First-principles data

barium tantalum iridium oxide (Ba2TaIrO6) in P4/mmm, no. 123
functional: r2SCAN
lattice constant a: 4.109 Å
lattice constant c: 8.031 Å
density: 9.110 g/cm³
mean distance to the nearest neighbour: 2.162 Å
shortest distance from Ta to its first shell of neighbours: 1.947 Å
longest distance from Ta to its first shell of neighbours: 2.054 Å

rock-salt stannous sulfide in Fm-3m, no. 225
functional: PBEsol
volume: 23.6 Å³/atom
experimental value: volume = 24.39 Å³/atom (diffraction)

cubic barium metastannate, -1% axial strain in the [111] direction
functional: rigid-ion Morse (force field)
lowest optical phonon at the zone centre (negative if imaginary): 139.7 cm⁻¹

CsCl-type YRh
functional: PBE
longitudinal speed of sound in a polycrystal: 4.416 km/s
transverse speed of sound in a polycrystal: 2.082 km/s
elastic Debye temperature: 255.9 K

alpha-sodium aluminum dioxide, biaxially strained by -2.4% in the (0001) plane
functional: PBE+D3
remark: doubtful
hole mass (harmonic mean over directions): 1.017 m_e

GeSiC in Imm2
functional: PBEsol
longest distance from C to its first shell of neighbours: 2.036 Å

LiS2O2Cl in Imm2
functional: PBE+D3(BJ)
lattice constant a: 5.225 Å
lattice constant b: 8.502 Å
lattice constant c: 5.591 Å
density: 1.852 g/cm³
mean distance to the nearest neighbour: 1.754 Å

HfTiC2 in P4/mmm
functional: MACE-MPA-0 (machine-learned potential)
remark: without LO-TO splitting
highest zone-center phonon: 609 cm-1

InBNP in P-6m2
functional: PBE+D3
remark: without LO-TO splitting
highest zone-center phonon: 723 cm-1

B3N2P in Imm2, no. 44, sheared by +1.5% between the [001] and [100] axes
functional: GFN1-xTB (tight binding)
lowest optical phonon at the zone centre (negative if imaginary): 352.1 cm⁻¹

La5N4Sb in C2/m, no. 12
functional: PBEsol
mean distance from the Sb site to its 6 nearest neighbours: 3.343 Å

B5N3As2 in R3m, no. 160
functional: LDA
calculated band gap: 0.00 eV